First-principles data

CuInTiS<sub>3</sub> (space group Cmcm); r2SCAN; ρ: 4.64 g/cc; formation energy with respect to competing phases: 95 meV per atom; cohesive energy: 4.24 eV/atom
In<sub>2</sub>Ge<sub>2</sub>TeSe(10-17) surface (space group R3m); r²SCAN+rVV10 (remark: may be polar); surface energy σ: 0.67 J m-2
La<sub>5</sub>Al<sub>3</sub>Ti<sub>3</sub>O<sub>18</sub>(01-13) surface (space group P3); r2SCAN; surface energy σ: 1.31 J m-2
Er<sub>20</sub>Ru<sub>5</sub>RhPt<sub>54</sub> (space group I4); r2SCAN; formation energy: -1.05 eV/atom
Ba<sub>4</sub>Sb<sub>2</sub>Te (space group Pnma); r²SCAN+rVV10; ρ: 4.92 g/cc; formation energy with respect to competing phases: 94 meV per atom; cohesive energy: 3.92 eV/atom
BaCu3MnN3 (space group P-6m2); r2SCAN; magnetic moment: 0.00 μB per atom
LiBi<sub>4</sub>S<sub>7</sub>(11-2) surface (space group C2/m); r²SCAN+rVV10; ionisation energy: 5.51 eV
Mo<sub>4</sub>CoIr<sub>3</sub> (space group Pmm2); r2SCAN; maximum local moment m<sub>max</sub>: 1.18 Bohr magnetons; magnetic polarization J: 0.00 T; Fermi-level spin polarization magnitude: 0.00 %; magnetic energy difference ΔE = E<sub>other</sub> − E<sub>FM</sub> (lowest-energy other order): -12 meV per magnetic atom
delafossite copper aluminum oxide (space group R-3m); HSEsol; formation energy: -2.27 eV/atom
RhIrSi<sub>2</sub> (space group P2<sub>1</sub>), without spin polarization; r2SCAN; calculated electronic band gap: 0.00 eV
Pd<sub>4</sub>AgHg<sub>3</sub> (space group P4/mmm); r2SCAN; ΔE_H* (r2SCAN): -0.28 eV; E<sub>ads</sub>(H) − E<sub>ads</sub>(S) (r2SCAN): 0.44 eV
β-NaFeO2-type magnesium silicon nitride(100) surface, atoms: as cut; r2SCAN; semilocal ionization energy: 6.01 eV; χ (semilocal DFT): 1.25 eV
SrV<sub>2</sub>O<sub>5</sub>(021) surface (space group Pmmn); r2SCAN; surface energy σ: 0.85 J m-2
InSn<sub>4</sub>Te<sub>2</sub> (space group R3m); r2SCAN; G: 17 GPa; Young modulus: 42 GPa
Mg<sub>2</sub>HfTi<sub>2</sub>CN<sub>4</sub> (space group C2/m); r2SCAN; atomic volume: 10.4 A^3/atom
HfMnAs (space group Pnma); r2SCAN; magnetic moment: 0.00 μB per atom
SrB<sub>5</sub>C<sub>2</sub>N<sub>2</sub>H<sub>3</sub> (space group Cmc2<sub>1</sub>); r2SCAN; ρ: 2.67 g/cc; formation energy with respect to competing phases: 54 meV per atom; cohesive energy: 5.60 eV/atom
tetragonal Sr<sub>2</sub>MgTeO<sub>6</sub>; a hybrid's calculation of manganese's light (HSE06 ΔSCF on r²SCAN+U's structure, scaled to measurement); luminescence energy of divalent manganese: 1.98 eV
La<sub>3</sub>Si<sub>2</sub>(10-11) surface (space group R-3); r2SCAN; work function φ: 3.21 eV
germanium arsenide (space group C2/m); r²SCANh; formation energy: -0.05 eV/atom
Hf<sub>4</sub>C<sub>3</sub>N (space group Pm-3m); r2SCAN; atomic volume: 12.3 A^3/atom
ZrOs2 (space group P63/mmc), (21-30) surface; r2SCAN; surface energy σ: 2.92 J m-2
CsAgSiTe<sub>3</sub> (space group C2/m); G0W0 with spin-orbit coupling; calculated electronic band gap: 2.04 eV
monoclinic KTi₂NbN₄ (space group P2₁/m); r2SCAN; ρ: 5.12 g/cc; formation energy with respect to competing phases: 97 meV per atom; cohesive energy: 5.85 eV/atom; N(E<sub>F</sub>): 0.25 per eV per atom